First-principles data

Compound & Space group & Method & Compression modulus [GPa] & experiment \\
\hline
tetragonal Sc$_{2}$Pd$_{2}$Sn & P4/mbm & DFT-r2SCAN & 112 & - \\
monoclinic SrCuAlS$_{3}$ & P2$_{1}$/m & DFT-r2SCAN & 66 & - \\
C10H8CoN6O4S2 & P-1 & r2SCAN+rVV10 & 20 & - \\
BaEu2CoO5 & Immm & r2SCAN+U & 131 & - \\
trigonal ordered LaMg$_{0.5}$Zn$_{1.5}$ & P$\bar{3}$m1 & DFT-r2SCAN & 50 & - \\
orthorhombic La$_{4}$IrTe$_{3}$ & Cmmm & r2SCAN+rVV10 & 60 & - \\
Sc5Sn3Se & P63/mcm & DFT-r2SCAN & 79 & - \\
tetragonal CH$_{3}$EuO$_{7}$S & P4$_{1}$ & r2SCAN+rVV10 & 62 & - \\
monoclinic YCoAl$_{11}$ & C2/m & DFT-r2SCAN & 97 & - \\
monoclinic BaSnV$_{2}$O$_{8}$ & C2/m & DFT-r2SCAN & 52 & - \\
hexagonal GdPt$_{2}$Sn & P6$_{3}$/mmc & DFT-r2SCAN & 137 & - \\
trigonal BaMgVF$_{6}$ & P$\bar{3}$1c & r2SCAN+U & 66 & - \\
B2 CoAl & Pm$\bar{3}$m & DFT-r2SCAN & 177 & bulk modulus = 162 GPa \\
trigonal CsMo$_{3}$Br$_{3}$Cl$_{4}$ & P$\bar{3}$1c & r2SCAN+U+rVV10 & 15 & - \\
orthorhombic Sc$_{3}$PtO & Cmcm & DFT-r2SCAN & 128 & - \\
tetragonal HfZrIn & I4mm & DFT-r2SCAN & 110 & - \\
rhombohedral La$_{4}$MgAgZn$_{2}$ & R$\bar{3}$m & DFT-r2SCAN & 46 & - \\
La6RuIrPt2 & R3 & DFT-r2SCAN & 47 & - \\
hexagonal TiTaAlC & P6$_{3}$mc & DFT-r2SCAN & 178 & - \\
Hf2BSb & P63/mmc & DFT-r2SCAN & 132 & - \\
Ca2Pt3ZnSi4 & P-4m2 & DFT-r2SCAN & 126 & - \\
TaNbNiPd & P4mm & DFT-r2SCAN & 212 & - \\
rhombohedral Y$_{2}$InP & R$\bar{3}$m & r2SCAN+rVV10 & 66 & - \\
orthorhombic Co$_{2}$Ir & Immm & DFT-r2SCAN & 228 & - \\